Calculated properties

When unstrained CTa2 (P-3m1) is measured, the volume is 13.77 Å³/atom (293 K, diffraction). PW91 predicts that α-CTa2 (-2% biaxial strain parallel to (0001)) has a volume of 14 Å³/atom.

PBE gives In3Ni2 (P-3m1) (under 3 GPa) a density of states within about 0.2 eV of the Fermi level of 0.316 states/eV per atom.

PBE predicts that ordered In0.25Al0.75N (Pm) (in the GaAl3N4 lattice) has a mean electron effective mass of 0.28 m_e.

PET-OMat-S (machine-learned potential) predicts that ordered TiPtS3.5Se0.5 (Cm) (remark: without LO-TO splitting) has a highest zone-center phonon frequency of 407 cm-1.

PW91 predicts that monoclinic NaOH (P21/m) (+2.25% biaxial strain in the (010) plane, other dimensions held) (remark: doubtful) has a hole mass (harmonic mean over directions) of 1.393 m_e.

r2SCAN+rVV10 predicts that Ge2Sc2Te5 (P-3m1) (-0.5% biaxial strain parallel to (11-20)) (remark: doubtful) has a mean electron effective mass of 0.49 m_e.

PBE+D3(BJ) predicts that Al3B5P8 (P3m1) has a formation energy of 0.0 eV/atom.

optB88-vdW predicts that IrSn2 (Fm-3m) (under 1 GPa) has a density of states within about 0.2 eV of the Fermi level of 0.468 states/eV per atom and a mean Fermi velocity of 7.165 10⁵ m/s.

r2SCAN predicts that a free-standing 2D crystal of ordered MoS1.5Te0.5 has an electron affinity of 4.1 eV.

revPBE gives a free-standing 2D crystal of ordered BiSbSe0.5S1.5Te (remark: doubtful) an electron affinity of 4.7 eV.

PBEsol predicts that calcium-ferrite-type CaCo2O4 (under uniaxial strain of -1% in the [100] direction) has a mean electron effective mass of 1.47 m_e.

PBE0@PBE gives a sheet of GeBiSbTe4 (+3% biaxial strain in its plane) a calculated smallest direct gap of 1.419 eV.

rVV10 gives ordered Sn0.25Ge0.75S0.5Se0.5 (Pm) a volume of 25 Å³/atom.

MACE-MPA-0 (machine-learned potential) predicts that Zr5CuPb3 (P63/mcm) (+1% biaxial strain in the (0001) plane) has a volume of 23 Å³/atom.

PBEsol predicts that ordered Cd0.5Hg0.25Zn0.25Te (P3m1) (10% unlike-species pairs, P3m1 ordering) has an energy relative to the P3m1 order with 20% unlike pairs of -0.298 meV/atom.

LAK gives In2OTe (R-3m) (remark: doubtful: it includes the strain energy of another functional's geometry) a formation energy of -0.5 eV/atom.

PBE+rVV10L predicts that O2V(R) has a net magnetic moment of 0.3 μB/atom.

PBE predicts that ordered Hf0.25Zr0.5Ti0.25O2 (P-4m2) has a lattice constant a of 3.564 Å, a lattice constant c of 10.52 Å, a density of 6.674 g/cm³ and a mean distance to the nearest neighbour of 2.032 Å.

PET-OMAD-S (machine-learned potential) predicts that ordered Ti0.4Zr0.6N (R-3m) has a volume of 11 Å³/atom.

revPBE predicts that a free-standing 2D crystal of HfSTe has an ionization energy of 5.2 eV.

PET-OMAD-S (machine-learned potential) gives NbSi8Ti3 (Pmm2) (remark: without LO-TO splitting) a highest zone-center phonon frequency of 456 cm-1.

LDA (VWN) predicts that a free-standing 2D crystal of SSeZr (in the MoSSe lattice) has a density of states within about 0.2 eV of the Fermi level of 0.784 states/eV per atom.

PET-OMat-S (machine-learned potential) predicts that Be12Hf (I4/mmm) has a shear modulus (Hill average) of 130.2 GPa, a Young's modulus (Hill average) of 287.7 GPa, an elastic constant C11 of 350.0 GPa, an elastic constant C12 of -11.98 GPa, an elastic constant C13 of 40.73 GPa and an elastic constant C33 of 254.5 GPa.

PBEsol predicts that a free-standing 2D crystal of Sb2SeTe2 (remark: doubtful) has an ionization energy of 5.5 eV.

PBEsol gives LiZn (R-3m) (under 6 GPa) a lattice constant a of 2.607 Å, a lattice constant c of 13.12 Å, a density of 4.667 g/cm³, a mean distance to the nearest neighbour of 2.607 Å, a shortest distance from Zn to its first shell of neighbours of 2.607 Å and a longest distance from Zn to its first shell of neighbours of 2.654 Å.

PBE+D3 gives defect chalcopyrite CdGa2Se4 (+0.75% biaxial strain parallel to (110)) a hole mass (harmonic mean over directions) of 0.335 m_e.

PBEsol gives ordered Ge0.5Si0.5S2 (I-4) a lowest optical phonon at the zone centre (negative if imaginary) of 102.9 cm⁻¹.

r2SCAN+D3(BJ) predicts that PbF4 (I4/mmm) (at 2 GPa) has a mean electron effective mass of 0.60 m_e.

When unstrained Fe0.5Co0.5 (B2, Pm-3m) is measured, the ordered moment is 3 μB (for Fe, ordered alloy, approximate value, polarised neutron diffraction). PBE predicts that CoFe (Cmmm) (under uniaxial strain of +3% in the [100] direction) has a density of states within about 0.2 eV of the Fermi level of 0.884 states/eV per atom, a mean Fermi velocity of 3.683 10⁵ m/s, a spin polarisation near the Fermi level of -63.83 % and a largest spin moment on one atom of 2.585 μB.

LDA gives Au5Sr (P6/mmm) (under uniaxial strain of +0.75% in the [0001] direction) (remark: without LO-TO splitting) a highest zone-center phonon frequency of 208 cm-1.

PBE predicts that Al3As3B2Sb2 (R3m) (under 4 GPa) has a density of states within about 0.2 eV of the Fermi level of 0.077 states/eV per atom.

PBEsol predicts that ordered NiS0.5Se0.5 (P-6m2) (under 4.5 GPa) has a lowest optical phonon at the zone centre (negative if imaginary) of 106.5 cm⁻¹.